DFT results

| crystal | symmetry | case | expt. | functional | remark | result |
|---|---|---|---|---|---|---|
| GaAl4NAs4 | Cm | - | - | LDA | - | theoretical width of the largest electronic gap close to E_F 0.464 eV; theoretical electronic gap between occupied and empty levels 0.464 eV |
| Nb₂Tl₅S₄Cl₉ | Immm, orthorhombic | lead incorporated on the thallium sublattice (PbTl) (6-fold site), 1 out of 10 | - | HSE06 | - | theoretical width of the largest electronic gap close to E_F 2.373 eV; theoretical electronic gap between occupied and empty levels 0.000 eV |
| SrYAgSe₃ | P2₁/m, monoclinic | neutral antisite silver on the strontium sublattice (AgSr), 24-site supercell | - | HSE06 | - | theoretical width of the largest electronic gap close to E_F 1.647 eV; theoretical electronic gap between occupied and empty levels 0.000 eV |
| corundum-type In₂O₃ | R-3c, rhombohedral | arsenic incorporated on the indium sublattice (AsIn), 1 out of 12 | undoped In2O3 (corundum (α), R-3c): optical gap 3.7 eV | HSE06 | - | theoretical width of the largest electronic gap close to E_F 1.530 eV; theoretical electronic gap between occupied and empty levels 1.530 eV |
| Cs₃BP₂ | C2/c, monoclinic | tin incorporated on the phosphorus sublattice (SnP), 1 out of 8 | - | HSE06 | - | theoretical width of the largest electronic gap close to E_F 0.958 eV; theoretical electronic gap between occupied and empty levels 0.709 eV; total spin moment m_s of the cell 1 μB; highest spin moment of any atom 0.268 μB |
| Zn₁₁CdS₂Se₁₀ | P1, triclinic | two dopants in close proximity | - | r2SCAN+SOC | - | theoretical width of the largest electronic gap close to E_F 1.708 eV; theoretical electronic gap between occupied and empty levels 1.708 eV |
| PdZnF₄ | I-4, tetragonal | chlorine incorporated on the fluorine sublattice (ClF), 1 out of 16 | - | HSE06 | - | theoretical width of the largest electronic gap close to E_F 3.657 eV; theoretical electronic gap between occupied and empty levels 3.657 eV |
| fluorite NpO₂ | - | tantalum incorporated on the neptunium sublattice (TaNp), 1 out of 8 | NpO2 (Fm-3m): band gap 2.85 eV (film, 295 K, optical absorption) | B3PW91 | doubtful | theoretical width of the largest electronic gap close to E_F 1.683 eV; theoretical electronic gap between occupied and empty levels 0.000 eV |
| Cu2ZnI4 | P-42m | Hg substituting for Zn, 1 in 4 | Cu2ZnI4 (I-42m): band gap 3.1 eV (film, optical absorption) | PBEsol | - | theoretical width of the largest electronic gap close to E_F 0.974 eV; theoretical electronic gap between occupied and empty levels 0.974 eV |
| SrHfO₃ | Cmcm, orthorhombic | silver incorporated on the strontium sublattice (AgSr) (4-fold site), 1 out of 8 | undoped SrHfO3 (cubic perovskite, Pm-3m): band gap 6.1 eV | DD-r2SCANH | - | theoretical width of the largest electronic gap close to E_F 4.233 eV; theoretical electronic gap between occupied and empty levels 2.441 eV; total spin moment m_s of the cell 1 μB; highest spin moment of any atom 0.396 μB |
| ZnIn2S4 | - | Hg substituting for In (4-fold site) in a sheet, 1 in 8 | - | r2SCAN+rVV10 | doubtful: the moment doesn't fit the electron count, so bands are partly filled on this k-mesh | theoretical width of the largest electronic gap close to E_F 1.180 eV; theoretical electronic gap between occupied and empty levels 0.000 eV |
| Ga3Al5As8 | Cm | Pb substituting for Al (site 3 of 4), 1 in 20 | - | HSE06 | - | theoretical width of the largest electronic gap close to E_F 1.430 eV; theoretical electronic gap between occupied and empty levels 0.000 eV |
| RbAgO2 | C2/c | - | - | B3LYP | - | theoretical width of the largest electronic gap close to E_F 3.123 eV; theoretical electronic gap between occupied and empty levels 3.123 eV |
| Ga₆PAs₃Sb₂ | C2, monoclinic | indium incorporated on the gallium sublattice (InGa) (next to 2 As, 1 P and 1 Sb), 1 out of 24 | - | HSE06 | - | theoretical width of the largest electronic gap close to E_F 0.874 eV; theoretical electronic gap between occupied and empty levels 0.874 eV |
| Cu₂CdGeS₃Te | Cm, monoclinic | phosphorus incorporated on the sulfur sublattice (PS) (site 1 of 2), 1 out of 12 | - | r2SCAN | - | theoretical width of the largest electronic gap close to E_F 0.405 eV; theoretical electronic gap between occupied and empty levels 0.000 eV |
| Ga₆AlSb₇ | Imm2, orthorhombic | - | - | revM11 | - | theoretical width of the largest electronic gap close to E_F 4.664 eV; theoretical electronic gap between occupied and empty levels 4.664 eV |
| LaAuOS | Cmme, orthorhombic | neutral gold interstitial (Auᵢ), 32-site supercell | - | PBEsol+D3 | - | theoretical width of the largest electronic gap close to E_F 0.653 eV; theoretical electronic gap between occupied and empty levels 0.000 eV |
| scheelite-type YVO₄ | I4₁/a, tetragonal | cadmium incorporated on the vanadium sublattice (Cd_V), 1 out of 4 | undoped YVO4 (I41/amd): band gap 3.7 eV (host lattice of activated phosphor) | HSE06 | - | theoretical width of the largest electronic gap close to E_F 1.543 eV; theoretical electronic gap between occupied and empty levels 0.140 eV; total spin moment m_s of the cell 1.002 μB; highest spin moment of any atom 0.663 μB |
| chalcopyrite CdSnP₂ | I-42d, tetragonal | tantalum incorporated on the tin sublattice (TaSn), 1 out of 8 | undoped CdSnP2 (I-42d): band gap 1.17 eV | PBEsol | - | theoretical width of the largest electronic gap close to E_F 0.645 eV; theoretical electronic gap between occupied and empty levels 0.000 eV |
| InAl₃N₄ | P2₁, monoclinic | - | - | PBEsol | - | theoretical width of the largest electronic gap close to E_F 2.462 eV; theoretical electronic gap between occupied and empty levels 2.462 eV |
| Cd₆HgTe₇ | P1, triclinic | antimony incorporated on the tellurium sublattice (SbTe) (site 1 of 7), 1 out of 14 | - | HSE06 | - | theoretical width of the largest electronic gap close to E_F 0.980 eV; theoretical electronic gap between occupied and empty levels 0.000 eV |
| AlBiSe | - | Pb substituting for Bi in a sheet, 1 in 12 | - | HSE06 | - | theoretical width of the largest electronic gap close to E_F 0.773 eV; theoretical electronic gap between occupied and empty levels 0.000 eV |
| Al₂TaNbO₈ | C2, monoclinic | neutral missing oxygen atom (VO) (site 1 of 4), 24-site supercell | - | mBJ | - | theoretical width of the largest electronic gap close to E_F 2.098 eV; theoretical electronic gap between occupied and empty levels 1.644 eV |
| Sr₂CdTeO₆ | C2/m, monoclinic | neutral lithium in an interstitial position (Liᵢ), 30-site supercell | undoped Sr2CdTeO6 (P21/c): band gap 3.8 eV (powder, diffuse reflectance) | r2SCAN+rVV10 | - | theoretical width of the largest electronic gap close to E_F 2.389 eV; theoretical electronic gap between occupied and empty levels 0.000 eV |